First-principles data

| compound | symmetry | system | theory | remark | result | expt. |
|---|---|---|---|---|---|---|
| Y3Sc3C2 | C2/m | C2/m order with 50% unlike pairs | TM | doubtful: it includes the strain energy of another functional's geometry | energy relative to the C2 order -0.919 meV/atom | - |
| orthorhombic TaZr$_2$TiN$_2$ | Amm2, no. 38 | - | DFT-PBEsol | - | density of states within about 0.2 eV of the Fermi level 0.438 states/eV per atom | - |
| tetragonal MnGaAl | P4$_2$/mmc, no. 131 | - | SevenNet-l3i5 (machine-learned potential) | - | formation energy -0.29 eV per atom | - |
| trigonal In$_2$AlN$_2$As | P3m1, no. 156 | - | DFT (LDA) | - | density of states within about 0.4 eV of the Fermi level 0.262 states/eV per atom | - |
| tetragonal Mn$_3$FePt$_4$ | P4/mmm, no. 123 | - | DFT-PBEsol | not the ground state | lowest optical phonon at the zone centre (negative if imaginary) 54.62 cm⁻¹ | - |
| trigonal MgV$_2$O$_6$ | P-31m, no. 162 | - | DFT-PBEsol | - | hole mass (harmonic mean over directions) 1.322 m_e | - |
| corundum-type Ti2O3 | R-3c | -1.5% uniaxial strain along [1-100] | PET-OMat-S (machine-learned potential) | - | energy relative to the unstrained cell 1.317 meV/atom; uniaxial stress, positive in tension -2.715 GPa | - |
| tetragonal V$_2$PdCu | P4/mmm, no. 123 | - | DFT-r2SCAN | - | lattice constant a 3.631 Å; lattice constant c 3.971 Å; density 8.622 g/cm³; mean distance to the nearest neighbour 2.567 Å | - |
| hexagonal CaAgAs | P6$_3$mc, no. 186 | - | DFT-r2SCAN | - | lattice constant a 4.465 Å; lattice constant c 7.728 Å; density 5.548 g/cm³; mean distance to the nearest neighbour 2.767 Å; shortest distance from Ag to another atom 2.597 Å | - |
| rhombohedral Cd$_3$HgS$_2$Te$_2$ | R3m, no. 160 | - | HISS+SOC | - | mean electron effective mass 0.11 electron masses | - |
| trigonal Mn$_2$Co$_3$Ge | P-3m1, no. 164 | - | SCAN | doubtful: it includes the strain energy of another functional's geometry | formation energy -0.30 eV per atom | - |
| rhombohedral PbSrSTe | R3m, no. 160 | - | DFT (LDA) | - | lowest optical phonon at the zone centre (negative if imaginary) 66.69 cm⁻¹ | - |
| monoclinic In$_2$HfSiO$_7$ | Cm, no. 8 | - | evGW@r2SCAN | - | theoretical band gap 5.51 eV | - |
| trigonal PdTe$_2$ | P-3m1, no. 164 | (10-10) in-plane biaxial strain of +1.5% | DFT-PBEsol | - | density of states within about 0.2 eV of the Fermi level 0.507 states/eV per atom; mean Fermi velocity 6.316 10⁵ m/s; energy relative to the unstrained cell 2.854 meV/atom; mean in-plane stress, positive in tension 1.374 GPa | - |
| alpha-Mg$_2$V$_2$O$_7$ | - | under uniaxial strain of -3% in the [010] direction | N12 | - | theoretical smallest direct gap 3.075 eV | - |
| monoclinic Co$_3$CuAl$_2$ | Cm, no. 8 | - | PBEsol+DMFT | - | largest lasting moment of a d shell in the paramagnet 0.724 μB; largest instantaneous moment of a d shell 1.533 μB; mass enhancement of the quasiparticles 2.011 | - |
| rhombohedral Mg$_2$NiGaO$_6$ | R3, no. 146 | (0001) in-plane biaxial strain of +1% | GAM | - | net magnetic moment 0.10 μB per atom | - |
| orthorhombic Zr$_2$FeRh | Cmmm, no. 65 | - | DFT-r2SCAN | - | volume 17.1 Å³ per atom | - |
| tetragonal VNbO$_5$ | P4/nmm, no. 129 | - | DFT (LDA) | doubtful: it relaxed to a cell whose proportions differ from the given one's by over 8% | volume 12.5 Å³ per atom | - |
| tetragonal SrMnSb$_2$ | P4/nmm, no. 129 | - | DFT-HSE06 | - | theoretical band gap 0.00 eV | - |
| monoclinic C$_{10}$H$_8$I$_2$N$_2$Pt | C2/c, no. 15 | at 4 GPa | rev-vdW-DF2 | - | theoretical band gap 1.28 eV | - |
| hexagonal LiNbS$_2$ | P-6m2, no. 187 | - | DFT-PBEsol | without LO-TO splitting | highest zone-center phonon frequency 407 cm⁻¹ | - |
| Zr2CrWTa4C8 | P-1 | - | DFT-r2SCAN | - | net magnetic moment 0.14 μB per atom | - |
| rhombohedral TlCu$_2$InCl$_6$ | R-3, no. 148 | under uniaxial strain of -0.75% in the [11-20] direction | DFT-HSE06 | - | theoretical smallest direct gap 2.903 eV; energy relative to the unstrained cell 0.087 meV/atom; uniaxial stress, positive in tension -0.133 GPa | - |
| hexagonal SrPdCu$_4$ | P-6m2, no. 187 | - | PET-MAD-S 1.6 (machine-learned potential) | - | formation energy -0.20 eV per atom | - |
| trigonal PtSnMoS$_6$ | P3m1, no. 156 | - | vdW-DF-C09 | - | theoretical band gap 0.00 eV | - |
| tetragonal Fe$_2$RhCo$_2$NiGa$_2$ | P-4m2, no. 115 | - | vdW-DF-cx | - | theoretical band gap 0.00 eV | - |
| monoclinic CsAlTe$_2$ | C2/c, no. 15 | - | DFT-r2SCAN | - | mean electron effective mass 0.70 electron masses | - |
| tetragonal InBi | P4/nmm, no. 129 | (100) in-plane biaxial strain of -3.6% | DFT-r2SCAN | - | volume 30.4 Å³ per atom | unstrained InBi (P4/nmm): volume = 29.88 Å³/atom (diffraction) |
| tetragonal Hf$_5$Ag$_3$ | P4/mmm, no. 123 | cell parameters taken from Hf$_5$Zn$_3$ | DFT-r2SCAN | - | density of states within about 0.2 eV of the Fermi level 0.691 states/eV per atom | - |
| monoclinic CaCuAuGeS$_4$ | C2, no. 5 | - | DFT-PBEsol | - | mean distance from the Cu site to its 2 nearest neighbours 2.259 Å | - |
| monoclinic RhCu$_2$Al$_4$ | C2/m, no. 12 | - | PET-OMat-S (machine-learned potential) | - | volume 14.1 Å³ per atom | - |